{"formula": "sulvanite-type copper niobium selenide", "xc": "HSE06 hybrid DFT", "theoretical band gap [eV]": 2.26, "observed": "band gap 2.13 eV (optical)"}
{"formula": "Cs2BrClF8", "sg": "No. 71", "xc": "r2SCAN meta-GGA", "theoretical band gap [eV]": 3.83}
{"formula": "RuPS", "sg": "No. 14", "xc": "r2SCAN meta-GGA", "theoretical band gap [eV]": 0.69}
{"formula": "Rb2AgVS4", "sg": "Fddd", "xc": "HSE06 hybrid DFT", "theoretical band gap [eV]": 2.36}
{"formula": "TlClO2", "sg": "No. 63", "xc": "r2SCAN meta-GGA", "theoretical band gap [eV]": 1.39}
{"formula": "LaYCF", "sg": "No. 166", "xc": "r2SCAN meta-GGA", "theoretical band gap [eV]": 0.00}
{"formula": "NaCaIBr2", "sg": "No. 63", "xc": "r2SCAN+rVV10", "theoretical band gap [eV]": 4.05}
{"formula": "Be2ThB2O7", "sg": "Pnma", "xc": "HSE06 hybrid DFT", "theoretical band gap [eV]": 6.28}